Crystal, Symmetry, System, Functional, Result, expt.
Lu3Au3Sb4, I-43d, "temperature: 600, doping: 19", r2SCAN's bands with HSE06's correction to the gap (without spin-orbit coupling), theoretical energy gap Eg of the underlying band structure (overlap taken as negative) 1.00 eV, -
Pd3Bi2Te2, C2/m, -, G0W0 from r2SCAN, G0W0 quasiparticle lifetime of electrons 2 eV above the Fermi level 7.2 fs; hot-electron inelastic mean free path at 2 eV calculated with G0W0 2.9 nm; hot-electron inelastic mean free path at 5 eV calculated with G0W0 1.9 nm; hot-hole lifetime at 2 eV (G0W0) 9.7 fs; inelastic scattering length of holes at 2 eV in the G0W0 approximation 2.04 nm, -
strontium orthogermanate (Sr2GeO4), Pna21, -, HSE06, theoretical energy band gap 5.44 eV, -
Cu2Ta2O7, P-1, "temperature: 300, grain: 50, mass of: Ta, mass: 92.9", "Boltzmann equation in r2SCAN+U, with Ta's mass set to 92.9", "r2SCAN+U BTE mode-averaged phonon linewidth normalized by frequency at room temperature with mass substitution on one element 3.53 %; fraction of κL due to wave-like tunneling at room temperature from the r2SCAN+U Boltzmann transport equation with one element's atomic mass altered 25.09 %; 4ph share of the total scattering rate of heat-carrying phonons at room temperature (r2SCAN+U phonon BTE, mass substitution on one element) 19.2 %; κ-weighted median phonon MFP at room temperature with mass substitution on one element (Boltzmann transport, r2SCAN with Hubbard U) 10.4 nm", -
CeNiTl, P-62m, -, r2SCAN, ρ 10.26 g/cm3; energy above the convex hull of competing phases 68 meV/atom; E_coh 3.90 eV/atom; density of states at the Fermi energy 1.35 per eV per atom, -
Hf2CoIn, C2/m, -, r2SCAN, shear modulus of elasticity 49 GPa; Young's modulus E 129 GPa, -
Li2GaAlTe4, I-4, window: 150 450, HSE06, "absolute Raman efficiency of the dominant line in the 150 to 450 cm⁻¹ window at the HSE06 level 66.5 10⁻⁹ per cm and steradian; total Raman scattering efficiency in the 150–450 cm⁻¹ range (HSE06, LO modes excluded) 310.6 10⁻⁹ per cm and steradian; area of the most intense Raman band in the 150–450 cm⁻¹ range as a percentage of the full-spectrum area (HSE06) 2 %; maximum phonon frequency ω_max at Γ (HSE06, no NAC) 323 cm⁻¹", -
Cs2SiSe4, C2/m, (110) surface, r2SCAN, γ_surf 0.15 J m-2, -
alpha-vanadia, -, -, "r2SCAN+rVV10, harmonic", "r2SCAN frequency of the softest cell-doubling mode (imaginary shown as negative) 46 cm⁻¹; largest vibrational wavenumber at the Brillouin-zone centre (r2SCAN, LO shift omitted) 1036 cm⁻¹; min ω_opt(Γ) (r2SCAN, < 0 if imaginary) 64 cm⁻¹; mean phonon wavenumber at the r²SCAN level 425 cm⁻¹; zero-point energy (ZPE) calculated with r2SCAN 79.0 meV/atom; r2SCAN ratio of the top to the bottom of the first phonon gap (1 if gapless) 1.08", "highest zone-centre phonon = 996 cm⁻¹ (layered V2O5 (PDF 41-1426), powder, operando Raman spectroscopy)"
MgMnO4, Cmcm, -, r2SCAN+U, ρ 3.33 g/cm3; energy above the convex hull of competing phases 256 meV/atom; density of states at the Fermi energy 0.16 per eV per atom, -
Ni3ZnB2, C2/m, "(11-2) surface, no spin", r2SCAN, work function φ 4.87 eV, -
Ta4AlC2, Cmcm, -, r2SCAN, ΔHf -0.53 eV/atom, -
TmHg5, Cmmm, -, r2SCAN, average volume per atom 23.3 Å^3/atom, -
ZnInGaO4, R3m, -, "derived from AMSET without the carriers' screening of phonons (r2SCAN's bands fitted to HSE06's, with spin-orbit coupling), and from the phonons' Boltzmann equation (r2SCAN)", maximum n-type thermoelectric figure of merit at 900 K (κL scaled from 300 K) 0.0364, -
InGa7N8, Cm, -, "AMSET without the carriers' screening of phonons (r2SCAN's bands fitted to HSE06's, with spin-orbit coupling)", "AMSET-calculated electron mobility μe at 900 K 78 cm²/(V s); maximum n-type power factor at 900 K (AMSET) 5.1 μW/(cm K²); n-type Seebeck coefficient S (10¹⁹ cm⁻³, 900 K, AMSET) -214 uV/K; peak n-type ZT at 900 K with an assumed lattice thermal conductivity 0.34; electron drift mobility along the second-best axis at T = 900 K from AMSET 77 cm²/(V s); polar optical phonon scattering rate of electrons in the pure crystal at 900 K 101.7 per ps", -
Cd2GeSiAs4, I-4, -, r2SCAN, largest principal value of the r2SCAN BTE lattice thermal conductivity tensor at room temperature 7.21 W/(m K), -
La4P3S, Cmmm, -, r2SCAN+rVV10, ΔHf -2.03 eV/atom, -
BaCa3Ti4O12, P4/mmm, -, r2SCANh, ΔHf -3.41 eV/atom, -
Zn(C2H5N5)(CO3), Pna21, -, an optimally tuned hybrid with spin-orbit coupling, theoretical energy band gap 7.54 eV, -
CaLaMnSbO6, Pc, -, r2SCAN+U, bulk modulus B 147 GPa, -
Sc2SiSe, Cmcm, -, r2SCAN, shear modulus of elasticity 63 GPa; Young's modulus E 153 GPa, -
MgAgAs-type hafnium nickel tin, -, -, r2SCAN, ρ 10.54 g/cm3; energy above the convex hull of competing phases -199 meV/atom; E_coh 5.44 eV/atom, "density = 10.5 g/cm³ (AgAsMg type, powder, X-ray density)"
Ga2BiSb, I-42d, -, PBEsol, shear modulus of elasticity 26 GPa; Young's modulus E 65 GPa, -
Mn4Fe2Ga3, C2/m, -, r2SCAN, ρ 7.60 g/cm3; energy above the convex hull of competing phases 50 meV/atom; E_coh 3.55 eV/atom; density of states at the Fermi energy 0.46 per eV per atom, -